First-principles data

| crystal | space group | system | functional | remark | result | experimental value |
|---|---|---|---|---|---|---|
| triclinic CuO4W | - | - | vdW-DF-C09 | - | density of states within about 0.4 eV of the Fermi energy 0.413 states/eV per atom | - |
| CuAl2PS2 | I-4m2 | - | PET-MAD-S 1.6+D3(BJ) (machine-learned potential) | - | elastic stiffness constant C44 48.97 GPa; ν_VRH 0.307; longitudinal wave velocity of the polycrystalline aggregate 6.547 km/s; S-wave velocity of the polycrystalline material 3.457 km/s; Debye temperature ΘD from the average sound velocity 432.9 K | - |
| Co3Fe3Pd2 | P3m1 | - | r2SCAN | - | density of states within about 0.2 eV of the Fermi energy 0.895 states/eV per atom; degree of spin polarisation around EF -70.53 %; maximum local spin moment 2.935 μ_B | - |
| Ta2Re7 | P-3m1 | - | TM | - | calculated electronic band gap 0.0 eV | - |
| GeI2SeSr4 | P2/m | - | WC | - | 50th-percentile optical transition energy 2.474 eV | - |
| Ag3Ga | P63/mmc | - | WC | - | density of states within about 0.2 eV of the Fermi energy 0.298 states/eV per atom | - |
| ordered K0.25Na0.75I | Cmmm | - | LDA | - | volume per atom 33 Å³ per atom | - |
| O4Rb3Re | Imm2 | on the lattice of Cs3ReO4 | TASK | doubtful | effective mass of electrons 4.22 mₑ | - |
| CoFeNi3 | R3m | at 16 GPa | MEAM (force field) | - | volume per atom 10 Å³ per atom | - |
| Mg2Ni2Al | Immm | - | BEEF-vdW | - | density of states within about 0.2 eV of the Fermi energy 0.457 states/eV per atom | - |
| MnPSr | P4/nmm | at 1.5 GPa | PBEsol | - | lattice constant a 3.728 Å; unit cell dimension c 8.962 Å; volumetric mass density 4.627 g/cm3; mean nearest-neighbour distance 2.518 Å; min. Sr–1NN distance 3.023 Å; longest Sr bond length in the first coordination shell 3.336 Å | - |
| HfSn2Te6 | C2/m | -0.5% uniaxial strain along [001] | LDA | doubtful | density of states within about 0.2 eV of the Fermi energy 0.517 states/eV per atom | - |
| BiISe | P21/m | - | LDA | - | effective mass of electrons 0.19 mₑ | - |
| PbZrS3 | Pm-3m | - | MACE-MPA-0 (machine-learned potential) | - | lowest zone-center optical phonon frequency (negative if imaginary) -112.0 cm^-1 | - |
| BaP2Ti | R-3m | - | r2SCAN | - | Debye temperature ΘD from the average sound velocity 354.7 K | - |
| MgCu2O3 | Cmmm | - | PBEsol | - | volume per atom 10 Å³ per atom | MgCu2O3 (Pmmn): volume = 9.94 Å³/atom (diffraction) |
| zinc-blende ZnSe | F-43m | - | GW (G0W0 from PBEsol) | - | calculated electronic band gap 2.4 eV | band gap = 2.67 eV (cubic, 300 K) |
| Co3Mo | P-6m2 | - | rVV10 | - | atomic orbital magnetic moment (most magnetic element) 0.095 μ_B | - |
| coesite (SiO2) | C2/c | -2% biaxial strain in the (100) plane | r2SCAN | - | E_onset (α = 10 μm⁻¹) 8.488 eV; power reflection coefficient at 589 nm 5.246 %; RI at 589 nm 1.594; extinction coefficient k at 589 nm 0.000; RI at 193 nm 1.731; extinction coefficient k at 193 nm 0.000 | unstrained SiO2 (coesite, C2/c): refractive index = 1.6 (at 589 nm) |
| ordered Sr0.5Ca0.5Ni2F6 | C2/m | +2% biaxial strain in the (001) plane, other dimensions held | HSE06 | - | magnetic moment 0.4 μB per atom | - |
| NiAs-type NbS | P63/mmc | - | BLYP | - | volume per atom 17 Å³ per atom | volume = 15.42 Å³/atom (diffraction) |
| Ba4Hg2AsP3 | P1 | P1 order with 44% unlike pairs | PBEsol | doubtful: it relaxed to a cell whose proportions differ from the given one's by over 8% | volume per atom 30 Å³ per atom | - |
| B2PAs | R3m | +2.4% biaxial strain in the (10-10) plane, other dimensions held | GFN1-xTB (tight binding) | - | hole eff. mass (directional harmonic avg.) 0.225 mₑ; strain energy 17.46 meV per atom; average in-plane stress (tensile positive) 8.799 GPa | - |
| B2Rh3Y | P6/mmm | - | r²SCAN+rVV10 | - | density of states within about 0.2 eV of the Fermi energy 0.387 states/eV per atom | - |
| AgZn2GaO4 | I-42m | - | SevenNet-0 (machine-learned potential) | - | G_VRH 28.28 GPa; isotropic Young's modulus in the Voigt–Reuss–Hill (VRH) scheme 78.55 GPa; elastic stiffness constant C11 149.8 GPa; elastic stiffness constant C12 114.8 GPa; elastic stiffness constant C13 105.4 GPa; elastic stiffness constant C33 123.5 GPa | - |
| Cu2Sb-type MnAlGe | P4/nmm | -0.5% uniaxial strain along [100] | optB88-vdW | - | magnetic moment 0.6 μB per atom | unstrained MnAlGe (Cu2Sb type, P4/nmm): saturation moment per atom = 0.567 μB |
| Mo3Ni2O8 | P63mc | +2% uniaxial strain along [0001], other dimensions held | SOGGA | doubtful: a label or description may not fit the structure that was computed | magnetic moment 0.3 μB per atom | - |
| Cd2SbPO6 | Cmcm | on the lattice of Mg2SbPO6 | HSE06 | - | calculated Eg^dir 4.441 eV | - |
| Au8Hf | I4/mmm | - | r2SCAN | - | volumetric mass density 18.08 g/cm3; mean nearest-neighbour distance 2.887 Å; lattice constant a 8.944 Å; unit cell dimension c 4.028 Å; avg. NN distance at the Hf site (12 neighbors) 2.901 Å | - |
| MoPd5 | P-62m | - | PBEsol | - | bulk modulus 230 GPa | - |
| ordered Mg0.2Zn0.8S0.2Se0.8 | R3m | - | PBEsol | - | volume per atom 22 Å³ per atom | - |
| CoFe2Pt8 | C2/m | - | SevenNet-l3i5 (machine-learned potential) | doubtful: it relaxed to a cell whose proportions differ from the given one's by over 8% | G_VRH 70.43 GPa; isotropic Young's modulus in the Voigt–Reuss–Hill (VRH) scheme 194.6 GPa; ν_VRH 0.381; longitudinal wave velocity of the polycrystalline aggregate 4.498 km/s; S-wave velocity of the polycrystalline material 1.969 km/s; Debye temperature ΘD from the average sound velocity 272.2 K | - |